crystal; space group; functional; volume [Å³/atom]; experiment
C6H13Cl2NO5; P2_1, No. 4; r2SCAN+rVV10; 9; volume = 9.63 Å³/atom (293 K, diffraction)